{"compound": "PbO", "space_group": "I4/m", "method": "r2SCAN+rVV10", "average volume per atom [A^3/atom]": 22.4, "lab value": "PbO (P4/nmm): volume 19.63 Å³/atom (78 K, diffraction)"}
{"compound": "Ti2Cu2Ga", "space_group": "P4/mbm, tetragonal", "method": "r2SCAN meta-GGA", "average volume per atom [A^3/atom]": 14.5}
{"compound": "RhPt12Cu3", "space_group": "P4/mmm, tetragonal", "method": "r2SCAN meta-GGA", "average volume per atom [A^3/atom]": 14.6}
{"compound": "RbKHg2Cl6", "space_group": "C2/c, monoclinic", "method": "r2SCAN+rVV10", "average volume per atom [A^3/atom]": 30.1}
{"compound": "LaCoGa2", "space_group": "Cmcm, orthorhombic", "method": "r2SCAN meta-GGA", "average volume per atom [A^3/atom]": 18.7}
{"compound": "Ca2Pd4GaGe3", "space_group": "P-4m2, tetragonal", "method": "r2SCAN meta-GGA", "average volume per atom [A^3/atom]": 18.7}
{"compound": "TiPd3Sn", "space_group": "Cmcm", "method": "r2SCAN meta-GGA", "average volume per atom [A^3/atom]": 16.1}
{"compound": "PdSi2P3", "space_group": "Imm2, orthorhombic", "method": "r2SCAN meta-GGA", "average volume per atom [A^3/atom]": 18.3}